ScGaAl₂N₄ (1 1 0) surface (P4mm), 6.4 Å thick film by PBE -> ionization energy 4.1 eV
ordered Ta₀.₅Nb₀.₅W (P2/m), neutral tantalum-site vacancy, pure-element reservoirs, 32-atom supercell by SevenNet-l3i5 (machine-learned potential) -> ΔE_f 2.7 eV
rock-salt RbF (0 0 1) surface, 11.5 Å thick film by SCAN (remark: doubtful: it includes the strain energy of another functional's geometry) -> specific surface energy 0.2 J m⁻²
ilmenite-type MgGeO₃ (0001) surface, 9.2 Å thick film by r2SCAN -> calculated minimum vertical band gap 4.667 eV [observed: bulk MgGeO3 (Pbca): optical gap 5.68 eV (polycrystal, 295 K, diffuse reflectance)]
Mg₂ZnO₃ (0 0 1) surface (Immm), 18.2 Å thick film by r2SCAN -> ionization energy 4.6 eV
InGaNAs (P3m1) by PET-MAD-S 1.6 (machine-learned potential) (remark: without LO-TO splitting) -> highest phonon wavenumber at q = 0 (without LO–TO splitting) 504 1/cm
Si₇C, two-dimensional (2D) nanosheet by GFN1-xTB (tight binding) -> average in-plane Young's modulus Y_2D 58.12 N/m
AgGaSeS (I2₁2₁2₁) by MACE-MPA-0 (machine-learned potential) -> frequency of the highest optical mode at Γ in the computed cell 305.5 1/cm, mixing energy relative to AgGaS₂ and AgGaSe₂ in the I-42d structure 7.844 meV atom⁻¹
YRu2Si2 (I4/mmm), neutral Y-on-Ru antisite, 25-atom cell by r2SCAN -> density of states within about 0.4 eV of the Fermi energy 0.502 states/eV per atom
Zr3Al (P63/mmc), (0001) surface, 7.5 Å film by rSCAN -> density of states within about 0.2 eV of the Fermi energy 1.651 states/eV per atom
SnSi₅ (P3m1), neutral tin-site vacancy, in the tin-rich limit, using a cell of 24 atoms by PBEsol (remark: doubtful) -> ΔE_f 2.0 eV
MgSnAs₂, film, in (11-20) orientation,, thickness t ≈ 9 Å (ordered-cell indices), Sb substitution at the outermost As sites by PBE -> ionization energy 4.9 eV
SbTe (P-3m1), iodine incorporated on the tellurium sublattice (site 3 of 3), 1/18 substitution by PBE+D3(BJ) -> a-axis length 4.329 Å, c-axis length 23.15 Å, average distance from the dopant site to its 6 nearest neighbors 3.346 Å, change in average atomic volume 0.837 %
ordered Zr₀.₅Ti₀.₅Si₂ (1 1 0) surface (F222), 8.5 Å thick film by PBEsol -> mean NN distance 2.535 Å, z_max − z_min of the slab's atomic positions 7.574 Å, shortest nearest-neighbor distance 2.451 Å
MgS (10-10) surface (P6₃mc), 10.3 Å thick film by PBEsol -> ionization energy 5.9 eV
GeSb₂SeTe₃ (Cm), two-dimensional (2D) nanosheet, 1 ML by rev-vdW-DF2 -> mean NN distance 2.907 Å, thickness d from the bottommost to the topmost atom 11.06 Å, a-axis length 4.182 Å, length of lattice vector b 7.233 Å
TiSiO₄ (C2), nitrogen incorporated on the oxygen sublattice (site 1 of 2), biaxial ε_∥ = +0.5% in (110) ({100} in cubic indices), 25% N by HSE06 -> calculated maximum bandgap in the neighbourhood of the Fermi energy 1.984 eV, calculated gap between the highest occupied and lowest unoccupied levels 1.203 eV, total spin moment per cell 1 μ_B, max. atomic spin moment m_s 0.581 μ_B
Ga2Al2Sb3As (Pm) by LDA -> mean atomic volume 26 A^3/atom
Mg4CdZnAs4 (P1), neutral Zn-on-As antisite (next to 1 Cd and 6 Mg), 30-atom cell, from the pure elements by rSCAN (remark: doubtful: it includes the strain energy of another functional's geometry) -> ΔE_f 3.4 eV
Sn3Se2S4 (P-1), sheet, 2 layers by PBEsol+D3 -> ionization energy 6.4 eV
ZrTe₂ (P-3m1), ε_biaxial = -0.75%, strain plane (0001) by LDA+SOC -> density of states within about 0.4 eV of the Fermi energy 0.388 states/eV per atom
MoWSSe₃ (P3m1), neutral selenium-site vacancy (site 3 of 3), pure-element reservoirs, 24-atom supercell by r2SCAN+rVV10 (remark: doubtful: it includes the strain energy of another functional's geometry) -> ΔE_f 2.9 eV
ordered Hf₀.₅Ti₀.₅O₂ (1 0 0) surface (P2₁), 9.7 Å thick film by AM05 -> ionization energy 7.1 eV
cubic SnO₂ (0 0 1) surface (Pa-3), 10.2 Å thick film by LDA -> ionization energy 7.7 eV [observed: SnO2 (P42/mnm): ionisation energy 8.6 eV]